formula  space group  functional  result  experiment
YInS3  Ama2  r2SCAN and r2SCAN+rVV10  refractive indices for light polarised (along a) 2.334; refractive indices for light polarised (along b) 2.059; refractive indices for light polarised (along c) 2.351  -
TbAgTe2  P-421m, No. 113  r2SCAN and r2SCAN+rVV10  refractive indices for light polarised (across c) 3.199; refractive indices for light polarised (along c) 3.065  -
TlIO3  R3m, No. 160  DFT (r2SCAN)  refractive indices for light polarised (across c) 2.120; refractive indices for light polarised (along c) 1.960  TlIO3 (phase not stated): refractive index 1.96 (at 1064 nm, in the basal plane, 298 K), refractive index 1.87 (at 532 nm, along c, 298 K)
WSe2  P-6m2, No. 187  DFT (r2SCAN)  refractive indices for light polarised (across c) 3.738; refractive indices for light polarised (along c) 2.346  WSe2 (P63/mmc): refractive index 3.99 (at 1550 nm, in the basal plane, spectroscopic ellipsometry), refractive index 4.5
WO2Cl2  Pmc21, No. 26  DFT (r2SCAN)  refractive indices for light polarised (along a) 1.785; refractive indices for light polarised (along b) 1.884; refractive indices for light polarised (along c) 1.944  -
Ag2ZnScF7  Imm2  DFT (r2SCAN)  refractive indices for light polarised (along a) 1.623; refractive indices for light polarised (along b) 1.611; refractive indices for light polarised (along c) 1.603  -
BaCO3  R3m  DFT (r2SCAN)  refractive indices for light polarised (across c) 1.727; refractive indices for light polarised (along c) 1.540  BaCO3 (Pnma): refractive index 1.6 (pigment)
MgCd2ZnSe4  I-4  DFT (r2SCAN)  refractive indices for light polarised (across c) 2.407; refractive indices for light polarised (along c) 2.388  -